DFT results

Crystal & Space group & Case & Method & Enthalpy of formation [eV per atom] & lab value \\
\hline
Si2C3H6 & Fd-3m, no. 227 & - & HSE06 hybrid DFT & -0.19 & - \\
PaNi4As2 & P4_2/mnm, no. 136 & - & r2SCAN meta-GGA & -0.55 & - \\
Na9CoGe6O18 & R3, no. 146 & nonmagnetic calculation & r²SCAN+rVV10 & -1.86 & - \\
SrZrO3 & Pnma, no. 62 & - & r2SCAN meta-GGA & -3.59 & formation enthalpy -1768 kJ/mol (orthorhombic perovskite, powder, 298.15 K, emf third-law analysis combined with binary oxide data) \\
Fe3NiP10S2 & P-1, no. 2 & - & DFT (PBEsol) & -0.54 & - \\
LaB & R-3m, no. 166 & - & r²SCAN+rVV10 & -0.28 & - \\
Zn2(BF4)As & Cc, no. 9 & - & r²SCAN+rVV10 & -2.07 & - \\
Cr8AlSi3B8 & Immm & - & DFT (PBEsol) & -0.50 & - \\
Mg2ZrSnO6 & R3, no. 146 & - & r2SCAN meta-GGA & -2.82 & - \\
ScAsSe3 & I4/m, no. 87 & - & r²SCAN+rVV10 & -0.97 & - \\
Cu15O8 & R-3m & - & r2SCAN meta-GGA & -0.48 & - \\
NaSbO2 & C2/c, no. 15 & - & r2SCAN meta-GGA & -1.62 & - \\
BiCuTeSe & R3m, no. 160 & - & DFT (PBEsol) & -0.18 & - \\
WAl & P4/nmm & - & r2SCAN meta-GGA & -0.12 & - \\
SnAs & C2/m, no. 12 & - & r2SCAN meta-GGA & -0.08 & - \\
Y4Se3S & I4/mmm & - & r²SCAN+rVV10 & -2.09 & - \\
BPH2 & P3m1 & - & r²SCAN+rVV10 & -0.26 & - \\
PbSc2Te3Se & R3m & - & r2SCAN meta-GGA & -1.20 & - \\
ordered MgSe0.5S0.5 & P-4m2, no. 115 & - & r2SCAN meta-GGA & -1.55 & - \\
Cu2Ta4O11 & C2/c, no. 15 & nonmagnetic calculation & r²SCAN+U & -2.71 & - \\
Cu2ZnSiTe3S & Cm, no. 8 & - & HSE06 hybrid DFT & -0.38 & - \\
delafossite AgInO2 & R-3m & - & r2SCAN meta-GGA & -1.24 & - \\
TaNbO2I4 & P1, no. 1 & - & r²SCAN+rVV10 & -1.47 & - \\
Cs3Cu5O4 & P2_1, no. 4 & - & r²SCAN+U & -1.00 & - \\
GeSi8As7 & P2/m & - & r²SCAN0 & -0.10 & - \\
Lu3BiMo2O12 & P2_1/c, no. 14 & - & r²SCAN+U & -2.77 & - \\
La3MgO & Pm-3m, no. 221 & - & r²SCAN+rVV10 & -1.33 & - \\
La2GeP2O2 & P-4m2, no. 115 & - & r²SCANh & -2.13 & - \\
Ti3O5 & C2/m & no spin & r2SCAN meta-GGA & -3.21 & Ti3O5 (C2/m): formation enthalpy -2461 kJ/mol \\
K3AgAl4O8 & P21/c & - & r²SCAN+rVV10 & -2.67 & - \\
Cd2ZnBe7Te10 & P-4m2, no. 115 & - & r²SCAN+rVV10 & -0.44 & - \\
V2Zn & Fmmm & - & r2SCAN meta-GGA & -0.07 & - \\